crystal	symmetry	case	method	remark	result	expt.
TiNi5	C2/m	-	r2SCAN+rVV10	-	E_f -0.2 eV per atom	-
Zr3Ni4Ge4	Immm	+1.5% shear strain between [100] and [010]	AM05	-	calculated bandgap 0.0 eV	-
Fe1 O8 Sn2 Ta1	Immm, #71	-	MACE-MPA-0 (machine-learned potential)	not the ground state	atomic volume 12 Å³ per atom	-
Mg1 N5 Zr4	Immm, #71	-	hybrid DFT (HSE06)	-	E_f -1.7 eV per atom	-
C1 Hf4 N1 Si2	P-3m1, #164	-	DFT (r2SCAN)	-	E_f -1.0 eV per atom	-
uranium oxysulfide	P4/nmm, #129	-	DFT (r2SCAN)	-	atomic volume 17 Å³ per atom	volume = 16.43 Å³/atom (100 K, diffraction)
Cu2 Hg1 Se2 Si1 Te2	Aem2, #39	-	MS-PBEl	doubtful: it includes the strain energy of another functional's geometry	energy per atom referenced to the Fmm2 atomic arrangement 22.77 meV atom⁻¹	-
benzene chromium tricarbonyl	P21/m, #11	-	r2SCAN+rVV10	-	effective mass of electrons 2.52 mₑ	-
carbon diselenide	P42/mnm, #136	1.5 GPa	r2SCAN+D3(BJ)	doubtful	effective mass of electrons 0.76 mₑ	-
L12 FePd3	Pm-3m, #221	(111)-layered antiferromagnetic order	DFT (r2SCAN)	-	atomic volume 14 Å³ per atom	-
V2TiSi2C5	P3m1	-0.5% biaxial strain in the (0001) plane	PET-MAD-S 1.6 (machine-learned potential)	-	atomic volume 11 Å³ per atom	-
Na4 P2 Zn1	R-3m, #166	-	PET-MAD-S 1.6+D3(BJ) (machine-learned potential)	-	B_0 27 GPa	-